First-principles data

Pt₄GeSi₃ (Pm) was studied in PET-OMat-S (machine-learned potential), where its volume per atom equals 16 Å3/atom. LiFeP₂O₇ (P2₁) was studied in PBEsol, where its volume per atom equals 12 Å3/atom. When LiFeP2O7 (P21) is measured, the volume is 11.60 Å³/atom (diffraction).